Simulation summary

Ba4Ga4SnSe12 (space group P-421c) by rev-vdW-DF2 => volume 29 A^3/atom; vs measured: volume 28.69 Å³/atom (153 K, diffraction)
grossular (Ca3Al2Si3O12) by PBEsol, at 300 K with vibrations, on the crystal relaxed again in that => volume 10 A^3/atom; vs measured: volume 10.38 Å³/atom (156 K, diffraction)
C (space group Fd-3m), r²SCAN-relaxed geometry by AFQMC (remark: in a supercell of 8 atoms, carried to the infinite crystal by the RPA) => volume 6 A^3/atom; vs measured: volume 5.67 Å³/atom (diffraction)
CoPt3 (space group Pm-3m) by r2SCAN+D3 => volume 14 A^3/atom; vs measured: volume 14.06 Å³/atom (diffraction)
rock-salt SrO (space group Fm-3m) by PBE => volume 18 A^3/atom; vs measured: volume 17.19 Å³/atom (298 K, diffraction)
NaB3O5 (space group P21/c) by r2SCAN+D3 => volume 11 A^3/atom; vs measured: volume 11.12 Å³/atom (diffraction)
B20 CoSi by PET-OMATPES (a learned potential that was trained on r2SCAN), at its own relaxed structure and not DFT's => volume 11 A^3/atom
YbCl2 (space group Pbca) by optB86b-vdW => volume 24 A^3/atom; vs measured: volume 25.61 Å³/atom (diffraction)
InVO4 (space group Cmcm) by r2SCAN0 => volume 13 A^3/atom; vs measured: volume 13.53 Å³/atom (diffraction)
L21 Co2TiSn by vdW-DF2 => volume 15 A^3/atom; vs measured: volume 14.02 Å³/atom (diffraction)
USi3 (space group Pm-3m) by PBE => volume 16 A^3/atom; vs measured: volume 16.36 Å³/atom (diffraction)
filled skutterudite CeFe4P12 (space group Im-3) by BEEF-vdW => volume 14 A^3/atom